Computed values

Ta2CaO6 [P-31m, no. 162] by WC → electron effective mass 1.32 mₑ
OsS2 [Pa-3, no. 205], lattice parameters set to FeS2 values by DFT-PBE → calculated energy gap 0.00 eV; vs measured: unstrained OsS2 (pyrite, Pa-3): optical gap 2.0 eV (polycrystal)
zinc-blende BP, -1% uniaxial strain parallel to [111] by GFN1-xTB (tight binding) → V/N 11.9 Å^3/atom; vs measured: unstrained BP (F-43m): volume 11.68 Å³/atom (diffraction)
ZrPtGe [F-43m] by DFT-PBE → V/N 19.8 Å^3/atom; vs measured: ZrPtGe (Pnma): volume 16.91 Å³/atom (295 K, diffraction)
Sn3Ge5 [P-43m, no. 215] by GFN1-xTB (tight binding) → V/N 27.1 Å^3/atom
α-Ta2C, under an applied pressure of 9 GPa by MACE-MPA-0 (machine-learned potential) → V/N 13.4 Å^3/atom; vs measured: Ta2C (P-3m1) at ambient pressure: volume 13.77 Å³/atom (293 K, diffraction)
MgZnSe2 [P3m1] by PET-OMAD-S (machine-learned potential) → heat of formation -0.92 eV per atom
TaB [Cmcm] by DFT-r2SCAN → e-ph coupling constant 0.254, electron mean free path (EMFP) at room temperature 17.57 nm
NaNGeO [R3m] by vdW-DF2 → V/N 18.9 Å^3/atom
TaW2 [I4/mmm, no. 139] by DFT-PBEsol → bulk resistivity at room temperature 3.6 μΩ·cm
NiAs-type SnIr, under biaxial strain of -1.6% in the (0001) plane by DFT-PBE → V/N 19.5 Å^3/atom; vs measured: unstrained SnIr (P63/mmc): volume 19.05 Å³/atom (diffraction)
W3Ti2 [I4/mmm], on the lattice of W3Mo2 by revPBE → calculated energy gap 0.00 eV
body-centered cubic Nb by DFT-r2SCAN → V/N 18.0 Å^3/atom; vs measured: volume 17.98 Å³/atom (diffraction)
LiF [Fm-3m] by LAK → V/N 7.9 Å^3/atom; vs measured: volume 8.17 Å³/atom (diffraction)
rock-salt SrS [Fm-3m, no. 225] by GW (G₀W₀@PBEsol) → calculated energy gap 3.76 eV; vs measured: band gap 4.1 eV (298 K)
3R-RhCuO2, +1.6% biaxial strain in (0001), no Poisson relaxation by DFT-HSE06 → calculated energy gap 2.21 eV; vs measured: RhCuO2 (R-3m): optical gap 1.9 eV (roughly, at an unstated temperature, by diffuse reflectance, on a powder)
Cu2Ir [I4/mmm, no. 139] by DFT-PBEsol → calculated energy gap 0.00 eV
fluorite-type CoSi2 [Fm-3m, no. 225], +0.75% uniaxial strain parallel to [001] by DFT-r2SCAN → in-plane ρλ product 9.501 10⁻¹⁶ Ω m², out-of-plane (c-axis) ρλ product 9.292 10⁻¹⁶ Ω m², strain energy 0.291 meV per atom, tension-positive uniaxial stress 1.032 GPa
Y2C [R-3m], +1.5% biaxial strain in the (0001) plane by DFT-PBEsol → phonon-induced electrical resistivity parallel to the basal plane at room temperature 45.42 μΩ·cm, c-axis ρe-ph at room temperature 129.9 μΩ·cm, e-ph coupling constant 0.285, electron mean free path (EMFP) at room temperature 3.608 nm; vs measured: unstrained Y2C (R-3m): resistivity 217 μΩ cm (polycrystal, 300 K), resistivity 446 μΩ cm (293 K)
Mo2CGe [P6_3/mmc, no. 194] by DFT-PBEsol → calculated density 8.809 g/cc, average nearest-neighbour interatomic distance 2.257 Å, lattice constant a 3.102 Å, c lattice constant 12.51 Å, mean distance d_avg of the 3 nearest atoms from the Mo site 2.113 Å
rock-salt PbTe, under biaxial strain of +1% in the (001) plane by GW (G₀W₀@PBE) → calculated energy gap 1.09 eV; vs measured: unstrained PbTe (rock salt, Fm-3m): band gap 0.31 eV (300 K)
SnRhMgLi [F-43m, no. 216] by DFT (LDA) → calculated energy gap 0.00 eV
D022 Al3Ta by TPSS → D(E) averaged from about 0.2 eV below to about 0.2 eV above EF 0.154 states/eV per atom, mean Fermi velocity ⟨vF⟩ 3.511 10⁵ m/s
white tin (Sn) by DFT-PBEsol → elastic constant C44 22.07 GPa; vs measured: C44 21.9 GPa (β, 301 K)